Computed values

Calculations on phosphorus on the carbon site (P_C) in Ca2Si3C [R32] (1 in 4) with DFT (PBE) yield an average DOS within approximately ±0.4 eV of the Fermi level of 0.312 states/eV per atom.

With DFT (PBEsol), we obtain for CrTaO4 [Cmmm] (under -3% of biaxial strain in the (001) plane ({001} on the underlying tetragonal axes)) a largest on-site spin moment of 2.969 Bohr magnetons.

With PET-OMat-S (machine-learned potential), we obtain for neutral antisite silicon on the germanium sublattice (Si_Ge) in SnGeSi6 [P-42m] (32-atom cell, from the pure elements) a defect formation energy of -0.03 eV.

With HSE06@PBE, we obtain for the (11-20) surface plane of GaAlAsSb [P3m1] (6.3 Å film) an EA of 4.38 eV.

Calculations on the (11-20) surface plane of CuInPI [R3m] (14.5 Å film) with DFT (PBE) yield an ionization potential of 4.86 eV.

In the lab, GeBi2Te4 (R-3m) shows a formation enthalpy of -149.8 kJ/mol (298 K, EMF). Calculations on GeBi2Te4 [R3m] with r2SCAN+rVV10 (remark: doubtful: it includes the strain energy of another functional's geometry) yield a ΔH_f of -0.18 eV atom⁻¹.

With DFT (PBEsol), we obtain for the (11-20) surface plane of TaSi3C4 [P3m1] (4.7 Å film) a workfunction of 4.70 eV.

Calculations on the (11-20) surface plane of LiAlPI [R3m] (4.2 Å film) with DFT-LDA (remark: doubtful: the cells may differ in a second way, such as a distortion that only some of them made, so their differences needn't come from the stated change) yield an EA of 3.07 eV.

Experimentally, VNi3 (I4/mmm) has a = 3.54, c = 7.22 Å (D0_22). With DFT (PBEsol), we obtain for D022 VNi3 an a-axis length of 3.479 angstrom, a cell length c of 7.113 angstrom, a ρ_calc of 8.758 g/cm³, a ⟨d_NN⟩ of 2.460 angstrom and a min. internuclear distance of 2.460 angstrom.

Calculations on the (11-20) surface plane of Cs4PBr [R-3m] (6.2 Å film) with DFT (PBE) yield a surface formation energy of 0.09 J m-2.

When C (Fmmm) is measured, the volume is 8.74 Å³/atom (diffraction). With vdW-DF2, we obtain for C [Fmmm] a volume of 9.2 Å3/atom.

With DFT (PBEsol), we obtain for the (001) surface plane of La2SO6 [C2/c] (15.9 Å film) an EA of 0.96 eV.

Calculations on the neutral platinum vacancy (V_Pt) (4-fold site) in ScTaPt2Ga2 [Pmc21] (24-atom cell, from the pure elements) with vdW-DF-cx (remark: doubtful: it includes the strain energy of another functional's geometry) yield a defect formation energy of 1.84 eV.

With DFT (r2SCAN), we obtain for a neutral interstitial xenon atom (Xe_i) in filled skutterudite LaRu4P12 (34-atom cell) a maximum atomic displacement in the host lattice of 1.346 angstrom.

In the lab, bulk Sb2SeTe2 (alloy, R-3m) shows a band gap of 0.24 eV (300 K, infrared transmission). With PBE+D3(BJ), we obtain for a sheet of Sb2SeTe2 [R3m] (3 layers) a theoretical VBM–CBM gap of 0.21 eV.

Calculations on Ti2WSi3Ge3 [C2] with PET-OMAD-S (machine-learned potential) yield a K_0 of 151 GPa.

With PET-OMAD-S (machine-learned potential), we obtain for In3Al2GaSb6 [C2] a Hill shear modulus of 23.47 GPa, an isotropic Young's modulus in the Voigt–Reuss–Hill (VRH) scheme of 59.93 GPa, an ω_max(Γ) of the simulation cell of 294.2 cm^-1, a ΔH_mix relative to InGaSb2 (P-4m2) and InAlSb2 (P-4m2) of 0.651 meV/atom, a Poisson's ratio ν_H in the Hill approximation of 0.277 and a hardness (Vickers, empirical estimate) of 3.543 GPa.

Calculations on Sr substituting for Ca in CaPtSi3 [I4mm] (1 in 5) with DFT (r2SCAN) yield an energy of substitution of 0.00 eV.

With DFT-LDA, we obtain for a two-dimensional structure of MoSeTe [P-3m1] (2 layers) an average electron effective mass of 0.60 m0.

Calculations on the (110) surface plane of KFe2S3 [Cmcm] (20.0 Å film) with DFT-LDA (remark: doubtful: it includes the strain energy of another functional's geometry) yield a surface formation energy of 0.27 J m-2.

Calculations on copper on the palladium site (Cu_Pd) in BePdF6 [R-3] (1 in 4) with DFT (PBE) yield an energy of substitution of 1.19 eV.

Calculations on BaCuP [P63/mmc] with DFT-LDA yield a volume of 22.0 Å3/atom.

With RPBE, we obtain for the (11-20) surface plane of TiTaC2 [R-3m] (9.3 Å film) a workfunction of 3.82 eV.

With DFT (PBE), we obtain for a neutral C-on-Si antisite in WSiC2 [R3m] (28-atom cell) an average DOS within approximately ±0.4 eV of the Fermi level of 0.374 states/eV per atom.